DFT results

According to rev-vdW-DF2, ordered GeSe0.5Te0.5 (space group No. 11) has a calculated smallest valence-to-conduction band gap at the same k-point of 0.311 eV.

At the PBE0@PBE level, a (001)-oriented SnZnSi2O6 surface (space group No. 15) (7.7 Å film) shows a calculated smallest valence-to-conduction band gap at the same k-point of 5.031 eV.

According to PBE0@PBE, a (001)-oriented scheelite-type PbWO4 surface (space group No. 88) (9.0 Å film) has a calculated smallest valence-to-conduction band gap at the same k-point of 5.259 eV. In experiments on bulk PbWO4 (I41/a), the band gap is 4.7 eV (thermoluminescence and photocurrent).

According to LDA, a (0001)-oriented beta-Ge3N4 surface (7.7 Å film) has a calculated smallest valence-to-conduction band gap at the same k-point of 0.698 eV.

At the AM05 level, the (0001) surface of corundum-type In2O3 (space group R-3c) (9.8 Å film) shows a calculated smallest valence-to-conduction band gap at the same k-point of 1.477 eV. Experimentally, bulk In2O3 (bixbyite, Ia-3) has an optical gap of 3.71 eV.

At the HSE06@PBE level, a (11-20)-oriented ordered GaP0.5As0.5 surface (space group No. 156) (5.9 Å film) shows a calculated smallest valence-to-conduction band gap at the same k-point of 2.017 eV. When GaP0.5As0.5 (alloy, F-43m) is measured, the smallest direct gap is 2.04 eV (polycrystal, 1e+17 carriers per cm³, 300 K, electroreflectance).

According to PBE, the (11-20) surface plane of NaSnS2 (sodium tin sulfide) (space group No. 166) (7.7 Å film) has a calculated smallest valence-to-conduction band gap at the same k-point of 1.325 eV.

At the HSE06@PBE level, a sheet of paraguanajuatite (Bi2Se3) (2 layers) shows a calculated smallest valence-to-conduction band gap at the same k-point of 1.001 eV. Experimentally, Bi2Se3 (tetradymite-type layered, R-3m) has an optical gap of 0.58 eV (few layers, film, 4 layers, optical absorption).